Task: estimate the r2SCAN+rVV10 result for the (001) surface of SrOsO3 (C2/m) (16.4 Å film).
Answer: electron affinity (EA) 4.16 eV

Q: What does hybrid DFT (HSE06) give for a neutral selenium monovacancy (site 2 of 4) in trigonal PtSeTe (P3m1, trigonal) (relative to the pure elements, supercell of 36 atoms) (remark: doubtful: it includes the strain energy of another functional's geometry)?
A: The energy of formation is 1.62 eV.

Q: What does DFT-LDA give for tetragonal CsRb3Mg4P4 (I4mm, tetragonal) (remark: doubtful: the result may owe much to the strain of another method's geometry)?
A: The calculated Eg is 1.27 eV.

Q: What does hybrid DFT (HSE06) give for a manganese atom occupying an indium lattice site in rhombohedral indium gallium zinc oxide (R3m, rhombohedral) (substitution level 1/7)?
A: The calculated HOMO-LUMO energy gap ΔEHL is 2.391 eV, the total spin magnetic moment of the cell is 4 Bohr magnetons and the maximum site-projected spin moment is 3.616 Bohr magnetons.

Task: estimate the DFT (PBEsol) result for the tetragonal SrInAlTe4(100) surface (P4/nbm, tetragonal) (4.1 Å thin film).
Answer: calculated Eg 1.72 eV

Q: What does HSEsol give for the monoclinic Ru2CoNiGe4(010) surface (Cm, monoclinic) (3.7 Å thin film) (remark: doubtful: it includes the strain energy of another functional's geometry)?
A: The surface energy γ is 1.82 J m-2.

Task: estimate the DFT (r2SCAN) result for a zinc atom occupying a gallium lattice site in hexagonal Ti4GaGeN2 (P-6m2, hexagonal) (substitution level 1/4).
Answer: substitution energy 0.63 eV

Task: estimate the SCAN+rVV10 result for a neutral interstitial hydrogen atom in tetragonal Ti2IrGe2 (P4/mnc, tetragonal) (40-atom supercell).
Answer: DOS near EF (about ±0.4 eV) 0.622 states/eV per atom

Q: What does hybrid DFT (HSE06) give for the orthorhombic YIrGe(010) surface (Pnma, orthorhombic) (8.5 Å thin film) (remark: doubtful: it includes the strain energy of another functional's geometry)?
A: The surface energy γ is 1.67 J m-2.

Q: What does DFT (PBEsol) give for the trigonal Al2BPAs2(11-20) surface (P3m1, trigonal) (9.4 Å thin film)?
A: The electron affinity (EA) is 4.45 eV.

Measurements on undoped TiS2 (CdI2 type, P-3m1) find a band gap of 0.3 eV (single crystal).
Task: estimate the sX-LDA result for Ce substituting for Ti in 1T-TiS2 (P-3m1) (1 in 9).
Answer: calculated maximum bandgap in the neighbourhood of the Fermi energy 0.787 eV and calculated HOMO-LUMO energy gap ΔEHL 0.787 eV

Q: What does PET-OMat-S (machine-learned potential) give for a neutral vanadium-on-copper antisite in cubic V3Cu (Pm-3n, cubic) (V-rich limit, 32-atom supercell)?
A: The energy of formation is -0.04 eV.

Task: estimate the WC result for orthorhombic NbMoSiGe3 (Amm2, orthorhombic).
Answer: calculated Eg 0.00 eV

Task: estimate the PET-OMat-S (machine-learned potential) result for a sheet of V2CS2 (P-3m1) (1 layer) (remark: doubtful: it includes the strain energy of another functional's geometry).
Answer: enthalpy of formation -0.78 eV per atom

Task: estimate the PET-MAD-S 1.6 (machine-learned potential) result for a germanium atom occupying an aluminum lattice site in V-phase Sc2AlSi2 (substitution level 1/6).
Answer: substitution energy 0.71 eV

Q: What does DFT (PBEsol) give for tetragonal InGaBi2 (I-42d, tetragonal)?
A: The enthalpy of formation is 0.06 eV per atom.

Measurements on undoped CuSiO3 (dehydrated dioptase, R-3) find a band gap of 3.52 eV (powder, 300 K, UV-VIS reflectance).
Q: What does TPSSh give for Al substituting for Si in CuSiO3 (Pmma) (25% Al) (remark: not the ground state)?
A: The calculated maximum bandgap in the neighbourhood of the Fermi energy is 1.597 eV, the calculated HOMO-LUMO energy gap ΔEHL is 0.000 eV, the total spin magnetic moment of the cell is 3 Bohr magnetons and the maximum site-projected spin moment is 0.571 Bohr magnetons.

Task: estimate the MACE-MPA-0 (machine-learned potential) result for monoclinic PtPdNi2Si2Ge2 (Pm, monoclinic).
Answer: isotropic shear modulus μ (Hill approximation) 57.17 GPa, E_VRH 151.0 GPa, highest Γ-point phonon frequency of the simulation cell 354.9 cm-1, mixing enthalpy with respect to Pm PtPdNi2Ge4 and Pm PtPdNi2Si4 10.25 meV atom⁻¹, ν (Hill average) 0.321 and polycrystalline P-wave velocity 4.913 km/s

Q: What does DFT (PBEsol) give for the tetragonal SrCu4Sn2(101) surface (I4/mcm, tetragonal) (5.6 Å thin film)?
A: The surface energy γ is 1.00 J m-2.

Task: estimate the DFT (PBEsol) result for the rhombohedral Ti2InS(11-20) surface (R3m, rhombohedral) (5.0 Å thin film).
Answer: mean NN distance 2.428 Å, slab thickness between the outermost nuclei 3.894 Å and minimum nearest-neighbour distance 2.302 Å

Task: estimate the AM05 result for a neutral barium monovacancy in monoclinic BaSnZnSb2 (Cc, monoclinic) (30-atom supercell) (remark: doubtful).
Answer: DOS near EF (about ±0.4 eV) 0.223 states/eV per atom

Q: What does DFT (r2SCAN) give for monoclinic Mg2HgZn3S6 (Cm, monoclinic)?
A: The a is 14.59 Å, the length of lattice vector b is 3.923 Å and the c lattice constant is 9.390 Å.

Q: What does SG4 give for a neutral interstitial nitrogen atom in hexagonal TaNi7 (P-6m2, hexagonal) (Ta-rich limit, 24-atom supercell) (remark: doubtful: it includes the strain energy of another functional's geometry)?
A: The energy of formation is 0.23 eV.

Q: What does optPBE-vdW give for the tetragonal TiFe2Co5(100) surface (I4/mmm, tetragonal) (9.6 Å thin film) (remark: doubtful)?
A: The work function Φ is 4.78 eV.